1. ScNiGa2 (space group Cmcm), (010) facet, film 4.7 angstroms in thickness: r2SCAN γ_surf 1.5 J/m²
2. CrMnRh4Al2 (space group P4/mmm), W incorporated on the Cr sublattice, 1 out of 4: r2SCAN electronic DOS in a window of about ±0.4 eV centered on the Fermi energy 0.374 states/eV per atom, degree of spin polarisation around EF 69.69 %, total spin magnetic moment of the cell 28.33 μB, largest local spin magnetic moment μ_spin 3.957 μB
3. BaMgO2 (space group Pnma), (001) facet, film 12.0 angstroms in thickness: WC (remark: doubtful: it includes the strain energy of another functional's geometry) γ_surf 1.0 J/m²
4. AlB2P2As (space group Cmc21), neutral vacant As site, relative to the pure elements, supercell of 72 atoms: HSE06 (remark: doubtful: it includes the strain energy of another functional's geometry) E_form 3.8 eV
5. Ag3CuIn3 (space group P63/mmc): rev-vdW-DF2 (remark: doubtful: it includes the strain energy of another functional's geometry) ΔHf 0.0 eV/atom
6. Al3Ga5P2Sb6 (space group Pm): LDA (remark: doubtful: it includes the strain energy of another functional's geometry) ΔHf -0.2 eV/atom
7. La3Ag3In (space group P-1): SevenNet-0 (machine-learned potential) (remark: without LO-TO splitting) top zone-centre optical mode 129 cm⁻¹
8. Ca3Ag2F8 (space group P2/m), (100) surface, 13.3 Å film: r²SCAN+D3(BJ)-ATM conduction band minimum below the vacuum level 3.4 eV
9. YSc2Pd4Zn (space group R-3m), Li substituting for Zn, 1 in 4: r2SCAN electronic DOS in a window of about ±0.4 eV centered on the Fermi energy 0.577 states/eV per atom
10. HfMn4Ga (space group F-43m), Li substituting for Ga, 1 in 4: MS-PBEl (remark: doubtful: the result may owe much to the strain of another method's geometry) electronic DOS in a window of about ±0.4 eV centered on the Fermi energy 1.200 states/eV per atom, degree of spin polarisation around EF -20.38 %, total spin magnetic moment of the cell 34.75 μB, largest local spin magnetic moment μ_spin 2.421 μB
11. zinc-blende indium monoantimonide (space group F-43m), Gd incorporated on the In sublattice, x_Gd = 25%: r²SCAN0 calculated maximum bandgap in the neighbourhood of the Fermi energy 1.880 eV, calculated electronic gap between occupied and empty levels 1.880 eV, total spin magnetic moment of the cell 7 μB, largest local spin magnetic moment μ_spin 7.136 μB; vs experiment: undoped InSb (F-43m): band gap = 0.16 eV
12. dilithium sulfide (space group P63/mmc), (11-20) facet, film 7.8 angstroms in thickness: PBEsol calculated lowest direct band-gap energy E_dir 3.267 eV